Ag2GaS3 in No. 9; HISS; computed band-gap energy 0.00 eV
rock-salt ZnO in No. 225; GGA-PBEsol; K0 186 GPa [measured: bulk modulus 202.5 GPa (powder, 300 K, high-pressure X-ray diffraction)]
ordered Cs1.5Rb0.5CdPb in No. 6, lead-site aluminum (Al_Pb) (8-fold site), 1 out of 8; r²SCAN; computed maximum gap around the Fermi energy 0.370 eV; computed occupied-unoccupied gap 0.370 eV
ScInN2 in Pmc21; GGA-PBEsol; static dielectric constant κ 12.6
Sr2Hg3Al in No. 187; GGA-PBEsol; E_form -0.47 eV/atom
CsAcTe2 in R-3m, (11-20) surface, 4.8 Å film; GGA-PBEsol; ionisation energy 4.74 eV
PbSnO3 in No. 15, neutral vacant oxygen site (Va_O) (site 2 of 3), supercell size: 40 atoms; GGA-PBEsol; computed maximum gap around the Fermi energy 1.155 eV; computed occupied-unoccupied gap 1.155 eV [measured: undoped PbSnO3 (Fd-3m): band gap 2.8 eV (powder, UV-vis diffuse reflectance)]
Ti3Co2Si3 in No. 63; r²SCAN; DOS within ~0.4 eV of EF 0.732 states/eV per atom